Simulation summary

r2SCAN+D4 gives SiO₂ (P6₃22, #182) (-2.4% uniaxial strain along [0001]) a volume per atom of 15.5 Å3/atom. Measurements on unstrained SiO2 (P3221) find a volume of 12.56 Å³/atom (diffraction).

GGA-PBEsol predicts that TiPt₈ (I4/mmm, #139) (+1% uniaxial strain along [001]) has a volume per atom of 14.9 Å3/atom. Measurements on unstrained TiPt8 (I4/mmm) find a volume of 14.96 Å³/atom (diffraction).

r²SCAN gives PtNi₂CuCo₄ (P4mm, #99) a volume per atom of 11.6 Å3/atom.

rVV10 gives VSn₂S₄Se₂ (Cm, #8) (no spin) a volume per atom of 23.6 Å3/atom.

PET-OMat-S (machine-learned potential) gives Sr2Rh2GeSi (P4mm) (-3% biaxial strain in the (001) plane) a volume per atom of 24.3 Å3/atom.

rev-vdW-DF2 gives In₆S₄Se₂Te₃ (Cm, #8) a volume per atom of 27.3 Å3/atom.

MACE-MPA-0 (machine-learned potential) predicts that BaRhSeO₆ (P312, #149) has a volume per atom of 14.9 Å3/atom.

r²SCAN gives Ti₃Au₅ (P4/mmm, #123) a volume per atom of 17.0 Å3/atom.

HSE predicts that CsNa2TaSe3S (Cm) has a volume per atom of 32.8 Å3/atom.

MACE-MPA-0 (machine-learned potential) predicts that UV₂ (Fd3̄m, #227) (+1.5% uniaxial strain along [001]) has a volume per atom of 16.3 Å3/atom.

MACE-MPA-0 (machine-learned potential) gives SrC₄O₄ (I4₁/amd, #141) a volume per atom of 15.7 Å3/atom.

r²SCAN predicts that Co2PtNi4 (Imm2) has a volume per atom of 11.4 Å3/atom.